DFT results

crystal; symmetry; observed; method; remark; highest optical phonon frequency at Γ [cm^-1]
Rb2HgO2; I4/mmm; -; r²SCAN; without LO-TO splitting; 600
BaCuBr3; Cc, #9; -; r²SCAN+rVV10; without LO-TO splitting; 236
Na2O2; Cmce; Na2O2 (P-62m): highest zone-centre phonon = 794 cm⁻¹ (powder, Raman); r²SCAN+rVV10; without LO-TO splitting; 863
LiUO2(BO3); P1; -; GGA-PBEsol; without LO-TO splitting; 1317
NbO2(OCN); P21/m; -; r²SCAN+rVV10; without LO-TO splitting; 2348
SrUO4; R-3m, #166; -; r²SCAN; without LO-TO splitting; 688
NH4Na2I3; Imm2, #44; -; r²SCAN+rVV10; without LO-TO splitting; 3431
KVF6; R-3, #148; -; r²SCAN+rVV10; without LO-TO splitting; 675
LiBeP; P4/nmm, #129; -; r²SCAN; without LO-TO splitting; 632
Cs2MoSe4; Pnma, #62; -; r²SCAN+rVV10; without LO-TO splitting; 366
Be2SiSe4; I-4, #82; -; r²SCAN; without LO-TO splitting; 550
alpha-Cs2MoO4; Pnma, #62; -; r²SCAN; without LO-TO splitting; 906
Cs4Na3Ac7O14; R-3m, #166; -; r²SCAN; without LO-TO splitting; 412
LaBi2O4I; P4/mmm, #123; -; r²SCAN+rVV10; without LO-TO splitting; 506
CsPbCl2F; Amm2, #38; -; r²SCAN+rVV10; without LO-TO splitting; 245
AgCO2; P2_1/c, #14; -; r²SCAN+rVV10; without LO-TO splitting; 1651
NaCaAs; Pnma, #62; -; r²SCAN+rVV10; without LO-TO splitting; 242
Na2WO4; C2/c; Na2WO4 (cubic spinel, Fd-3m): highest zone-centre phonon = 925 cm⁻¹ (powder, 300 K, Raman spectroscopy); r²SCAN; without LO-TO splitting; 896
SiN2; Pa-3; -; r²SCAN; without LO-TO splitting; 1020
YO(IO3); Pca2_1, #29; -; r²SCAN; without LO-TO splitting; 797
VO2F; P21; -; r²SCAN+rVV10; without LO-TO splitting; 980
Be7SiN6; P31m, #157; -; r²SCAN; without LO-TO splitting; 1105
KCu2NbSe4; Ama2, #40; -; r²SCAN+rVV10; without LO-TO splitting; 333
BaI2; P-62m, #189; -; r²SCAN+rVV10; without LO-TO splitting; 112
ZnGa4P4S; Imm2, #44; -; r²SCAN; without LO-TO splitting; 392
NaLi2Zn3P3; Imm2, #44; -; r²SCAN+rVV10; without LO-TO splitting; 391
RbNaMg2F6; I4mm, #107; -; r²SCAN; without LO-TO splitting; 501
BaZn(BO3)F; P-6, #174; -; r²SCAN; without LO-TO splitting; 1252
TlMgCl3; Pm-3m, #221; -; r²SCAN+rVV10; without LO-TO splitting; 302
Rb2W2O7; P2_1/c, #14; -; r²SCAN; without LO-TO splitting; 913
ScPa3N6; R-3, #148; -; r²SCAN; without LO-TO splitting; 662
Li2MgTiO4; I-4; -; r²SCAN; without LO-TO splitting; 743